Calculated properties

vdW-DF-C09 run on CoNiI4 (space group C2/m), +3% biaxial strain in the (100) plane finished: magnetic moment per atom = 0.5 μ_B/atom
GW (G0W0 from PBE) run on ScTaO4 (space group P-4m2) finished: theoretical VBM–CBM gap = 3.8 eV
GGA-PBEsol run on Sc2O2Te (space group I4/mmm) finished: cell volume per atom = 16 Å^3/atom
HSE06@PBE run on Ca2AgInO4 (space group P4/mmm) finished: theoretical minimum direct band gap = 3.234 eV
GGA-PBE run on HgBa2Ca2Pd3O8 (space group P4/mmm) finished: theoretical VBM–CBM gap = 0.0 eV
r²SCAN run on Si8C5Ge3 (space group Pm), at 20 GPa finished: a-axis length = 6.314 Å, lattice constant b = 2.840 Å, cell parameter along the c axis = 10.84 Å, mass density = 4.363 g/cm³, average nearest-neighbor distance = 1.850 Å, smallest first-neighbour distance of silicon = 1.799 Å
GGA-PBEsol run on Y2InN3 (space group P-3m1) finished: mass density = 6.769 g/cm³, average nearest-neighbor distance = 2.384 Å, a-axis length = 3.417 Å, cell parameter along the c axis = 8.117 Å, average distance from the Y site to its 6 nearest neighbors = 2.401 Å
GGA-PBE run on ordered Si0.5Ge0.5 (space group I-4m2) finished: mass density = 4.843 g/cm³, average nearest-neighbor distance = 2.582 Å, a-axis length = 4.972 Å, cell parameter along the c axis = 2.793 Å, average distance from the Ge site to its 6 nearest neighbors = 2.653 Å
GGA-PBE run on tetragonal perovskite lead titanate, uniaxial strain ε = -0.75% along [001] (remark: doubtful) finished: signed birefringence (n_ε − n_ω) = -0.069
PET-OMAD-S (machine-learned potential) run on ordered HgS0.5Se0.5 (space group P-4m2) finished: lowest optical-branch frequency at the BZ center (negative for an imaginary mode) = 17.50 1/cm
PET-OMat-S (machine-learned potential) run on LaFeAl2O6 (space group Fm-3m) (remark: not the ground state) finished: lowest optical-branch frequency at the BZ center (negative for an imaginary mode) = -266.4 1/cm
Stillinger-Weber (force field) run on wurtzite cadmium sulfide (space group P63mc) finished: cell volume per atom = 25 Å^3/atom [experiment: volume = 25.12 Å³/atom (diffraction)]